Simulation summary

formula & symmetry & system & functional & remark & result & lab value \\
\hline
Ga$_{2}$SnTe & I$\bar{4}$2d, tetragonal & under uniaxial strain of +3% in the [100] direction, other dimensions fixed & hybrid DFT (HSE06) & - & theoretical electronic band gap 0.35 eV & - \\
La$_{2}$STeH$_{2}$ & P$\bar{3}$m1, trigonal & +2% [1$\bar{1}$00] uniaxial strain & DFT (r2SCAN) & - & harmonic mean of the directional hole effective masses 0.754 m0; strain-induced change in total energy 2.997 meV per atom; axial stress under uniaxial loading (tensile positive) 2.343 GPa & - \\
CuPdAu7 & P-31m & - & DFT (r2SCAN) & - & lattice constant a 4.998 Å; lattice constant c 13.88 Å; ρ 17.12 g/cm^3; average distance from each atom to its closest neighbor 2.801 Å & - \\
LaPtSbO6 & P312 & - & SCAN & doubtful & average electron effective mass 2.90 m0 & - \\
BaLi$_{2}$O$_{2}$ & I4$_{1}$/amd, tetragonal & - & DFT-PBEsol & - & theoretical electronic band gap 2.76 eV & - \\
AgCu$_{3}$ & Pmmn, orthorhombic & - & DFT (r2SCAN) & - & ρ 9.562 g/cm^3; average distance from each atom to its closest neighbor 2.530 Å; lattice constant a 2.784 Å; lattice parameter b 2.794 Å; lattice constant c 13.33 Å; mean distance d$_{avg}$ of the 12 nearest atoms from the Cu site 2.604 Å & - \\
MnFe2PdPt2 & P4mm & on the lattice of MnFe2PdNi2 & DFT (r2SCAN) & - & magnetic moment 1.83 μ_B/atom & - \\
TiIr$_{4}$Ge$_{3}$ & I4/mmm, tetragonal & - & BEEF-vdW & - & theoretical electronic band gap 0.00 eV & - \\
MnFe4Pt3Pd4 & Pmmm & +1.5% shear strain between [100] and [010] & DFT-PBEsol & not the ground state & theoretical electronic band gap 0.00 eV & - \\
SrO$_{2}$ & Pnma, orthorhombic & +1.6% (001) biaxial strain, out-of-plane dimension fixed & DFT (r2SCAN) & - & onset of the high-absorption region (α ≥ 10/μm) 6.487 eV; reflectivity at 589 nm 6.791 %; index of refraction n for 589 nm light 1.705; absorption index k at 589 nm 0.000; index of refraction n for 193 nm light 1.954; absorption index k at 193 nm 0.142 & - \\
In2AlPSb2 & F222 & - & DFT-PBEsol & - & density of electronic states g(E) within roughly 0.2 eV on either side of the Fermi level 0.413 states/eV per atom & - \\
PbHg$_{2}$S$_{3}$ & P3m1, trigonal & - & DD-PBE0 & - & theoretical electronic band gap 0.85 eV & - \\
FeIrZn4 & C2/m & - & DFT-PBEsol & - & K$_{0}$ 163 GPa & - \\
α-alane (AlH$_{3}$) & - & pressurized to 15 GPa & DFT (r2SCAN) & - & average electron effective mass 0.35 m0 & - \\
H$_{8}$TiN$_{2}$F$_{6}$ & P$\bar{3}$m1, trigonal & - & DFT (LDA) & - & mean atomic volume 7.4 Å³ per atom & volume 8.39 Å³/atom (diffraction) \\
CsNa$_{2}$SbSe$_{4}$ & I$\bar{4}$2m, tetragonal & -0.8% [100] uniaxial strain & PBEsol+D3(BJ) & - & harmonic mean of the directional hole effective masses 1.692 m0 & - \\
Fe$_{2}$PtNi$_{9}$ & Cmmm, orthorhombic & +3% [001] uniaxial strain & EAM (force field) & - & mean atomic volume 11.2 Å³ per atom & - \\
C$_{10}$HgMn$_{2}$O$_{10}$ & P$\bar{1}$, triclinic & - & hybrid DFT (HSE06) & - & theoretical electronic band gap 3.78 eV & - \\
SrPb$_{2}$SnTe$_{3}$S & Pm, monoclinic & -1% [100] uniaxial strain & LAK & - & average electron effective mass 0.31 m0 & - \\
CaCdC2O6 & R-3 & on the lattice of CaMgC2O6 & DFT-PBEsol & - & theoretical electronic band gap 4.03 eV & - \\
Cu$_{4}$ScInAl$_{2}$S$_{4}$Se$_{4}$ & C2, monoclinic & (100) biaxial strain, ε = -1% & hybrid DFT (HSE06) & - & theoretical direct gap E$_{g}$,dir 2.088 eV & - \\
Ba$_{3}$In$_{2}$O$_{6}$ & I4/mmm, tetragonal & - & DFT-PBEsol & - & harmonic mean of the directional hole effective masses 0.937 m0; median of the optical transition energies 7.086 eV & - \\
PbZn$_{3}$S$_{2}$Se$_{2}$ & Pmm2, orthorhombic & - & hybrid DFT (HSE06) & - & mean atomic volume 24.8 Å³ per atom & - \\
TaW$_{2}$Ti$_{4}$Cu$_{2}$ & C2/m, monoclinic & - & DFT (r2SCAN) & - & mean atomic volume 15.5 Å³ per atom & - \\